Ba₂PtCuZn₆(112̄0) slab [R3̄m, no. 166], 9.9 Å film
functional: HSE12s
remark: doubtful: it includes the strain energy of another functional's geometry
surface energy: 0.79 J/m^2

Zr3Pt4 [R-3], Al substituting for Pt (site 1 of 3), 1 in 16
functional: DFT-HSE06
N(E) within ~0.4 eV of EF: 0.428 states/eV per atom

ZrTe₂ (zirconium ditelluride) [P6₃mc, no. 186], atomically thin sheet, 1 layer
functional: SOGGA
remark: doubtful
electron work function: 4.85 eV

Sc3Ru3Ge2Si [P-62m], neutral H interstitial, 27-atom cell, from the pure elements
functional: DFT (LDA)
remark: doubtful: it includes the strain energy of another functional's geometry
formation enthalpy: -0.45 eV

NaH4O2I [P-1], Cl substituting for I, 1 in 6
functional: DFT-r2SCAN
substitution energy E_sub: -0.68 eV

Pb₂ZrTiO₆ (PZT 50/50) [R3m, no. 160], substitutional gold impurity at the lead site (site 2 of 2), 1 in 8
functional: TASK
net spin magnetization integrated over the cell: 1 μ_B
maximum site-projected spin moment: 0.452 μ_B

LiTaRuSi(110) slab [F4̄3m, no. 216], 10.6 Å film
functional: DFT-HSE06
electron work function: 3.81 eV

Mg₂RuH₆ [Fm3̄m, no. 225], neutral ruthenium-site vacancy, 72-atom cell
functional: DFT-r2SCAN
calculated largest energy gap near the Fermi level: 1.046 eV
calculated ε(lowest unoccupied) − ε(highest occupied): 0.863 eV

Mg₂CaZnO₄ [Pmm2, no. 25]
functional: DFT-r2SCAN
remark: doubtful: the cell and its end members may not have kept one structure
energy relative to the composition-weighted average of MgZnO₂ and MgCaO₂ in their Pmmn forms: 34.00 meV/atom

Cu₂SnS₃ (dicopper tin trisulfide) [Imm2, no. 44], (010) surface, 5.7 Å film
functional: DFT-r2SCAN
VBM depth below vacuum: 5.23 eV
lab value: Cu2SnS3 (Cc): ionisation energy 5.18 eV (powder, photoemission yield spectroscopy)

alpha-copper(II) orthovanadate [P1̄, no. 2]
functional: GW (G0W0@r2SCAN)
calculated largest energy gap near the Fermi level: 2.508 eV
calculated ε(lowest unoccupied) − ε(highest occupied): 2.508 eV
lab value: band gap 2.18 eV (powder, diffuse reflectance)

InGa₄AlSb₆ [P2, no. 3], substitutional tellurium impurity at the antimony site (next to 1 Al, 2 Ga and 1 In), 1 in 24
functional: DFT-HSE06
remark: doubtful: it includes the strain energy of another functional's geometry
substitution energy E_sub: 0.26 eV